crystal & symmetry & case & expt. & functional & result \\
\hline
Li2PbGeS3Se & Cm & -1% biaxial strain in the (010) plane & - & r²SCAN & length of lattice vector a 7.931 Å; unit-cell parameter b 9.312 Å; c 6.076 Å; theoretical density 4.522 g/cm^3; mean nearest-neighbour distance 2.376 Å; shortest bond length from Li to its first coordination sphere 2.429 Å \\
LiLa2O3H & Immm & - & a = 3.572, b = 3.764, c = 12.979 Å (on the paper's own axes), density 6.4 g/cm³ (orthorhombic, approximate value) & GGA-PBEsol & length of lattice vector a 3.535 Å; unit-cell parameter b 3.739 Å; c 12.78 Å; theoretical density 6.561 g/cm^3; mean nearest-neighbour distance 2.100 Å \\
tetragonal ScGa2AlN4 (scandium gallium aluminum nitride) & P-4m2, tetragonal & -3% biaxial strain in the (110) plane & - & r²SCAN & length of lattice vector a 3.238 Å; c 8.851 Å; theoretical density 4.795 g/cm^3; mean nearest-neighbour distance 1.942 Å; shortest bond length from N to its first coordination sphere 1.891 Å; distance from N to its farthest first-shell neighbor 2.054 Å \\
orthorhombic Al3AsInP2Sb & Amm2, orthorhombic & at 3 GPa & - & r²SCAN & length of lattice vector a 4.029 Å; unit-cell parameter b 8.145 Å; c 11.44 Å; theoretical density 4.021 g/cm^3; mean nearest-neighbour distance 2.437 Å; shortest bond length from In to its first coordination sphere 2.504 Å \\